Computed values

| Crystal | Symmetry | Case | Theory | Remark | Result | observed |
|---|---|---|---|---|---|---|
| AlNi2Sb(110) | Pmm2, no. 25 | film thickness 7.2 Å | DFT-PBE | - | D(E) averaged from about 0.2 eV below to about 0.2 eV above EF 0.491 states/eV per atom | - |
| CdI2-type tin diselenide | - | - | DFT (LDA) | - | theoretical Eg^dir 0.650 eV | smallest direct gap = 1.62 eV (CdI2 type, single crystal, 300 K, forbidden direct transitions, optical absorption edge) |
| GaInTe2 | P-6m2, no. 187 | neutral point defect Vac_{Ga}, 32-atom cell, μi = μi(pure element) | PBE+D3(BJ) | doubtful | ΔEf 1.89 eV | - |
| nickel metavanadate (NiV2O6) | C2/m, no. 12 | - | rev-vdW-DF2 | - | largest single-site spin moment (m_max) 1.487 Bohr magnetons | - |
| ZnCdS2 | P3m1, no. 156 | point defect Sb_{Cd}, 11.1% Sb doping | HSEsol | doubtful | theoretical max. energy gap near EF 1.958 eV; net spin magnetic moment per cell 1 Bohr magnetons | - |
| Ru2LaP2 | I4/mmm, no. 139 | neutral point defect Vac_{P}, 25-atom cell, μi = μi(pure element) | PET-OMAD-S (machine-learned potential) | - | ΔEf 3.83 eV | - |
| CuSrSb | P6_3/mmc, no. 194 | - | DFT-PBEsol | - | unit-cell parameter a 4.473 Å; unit cell dimension c 8.752 Å | a = 4.527, c = 8.752 Å (powder, X-ray diffraction) |
| MnLi2Cl4 | Fmmm, no. 69 | neutral point defect Li_{Mn}, 28 atoms/cell | revPBE | - | net spin magnetic moment per cell 4.005 Bohr magnetons; largest single-site spin moment (m_max) 4.554 Bohr magnetons | - |
| Ga2BaAs2(010) | P2_1/c, no. 14 | film thickness 10.1 Å | PBE0@PBE | - | electron affinity χ 2.98 eV | - |
| Be2BrCl3 | Cm, no. 8 | - | DFT (LDA) | - | orientationally averaged effective hole mass (harmonic average) 3.426 mₑ | - |
| PdSi | Pmmn | (001) surface, 20.0 Å film | DFT-PBEsol | - | D(E) averaged from about 0.2 eV below to about 0.2 eV above EF 0.204 states/eV per atom | - |
| TiHfW2O8 | Cmm2, no. 35 | - | DFT-PBE | - | ρ 8.581 g cm⁻³; mean distance to the closest neighbouring atom 1.984 Å; unit-cell parameter a 6.859 Å; unit cell dimension b 6.887 Å; unit cell dimension c 5.916 Å; mean nearest-neighbour (NN) distance of titanium for a coordination number of 6 2.063 Å | - |
| AuCuSn2 | P312 | (11-20) surface, 7.3 Å film | DFT (LDA) | - | electron work function 4.47 eV | - |
| antifluorite rubidium oxide | - | - | DFT-PBEsol | - | volume per atom 25.1 Å3/atom | volume = 25.52 Å³/atom (diffraction) |
| TaSiC2(11-20) | P6_3mc, no. 186 | film thickness 6.4 Å | SevenNet-l3i5 (machine-learned potential) | - | surface energy per unit area 1.73 J/m2 | - |
| hexagonal yttrium oxide(0001) | P-3m1, no. 164 | film thickness 17.7 Å | DFT-PBEsol | - | electron affinity χ 2.13 eV | Y2O3 (Ia-3): electron affinity = 1.84 eV |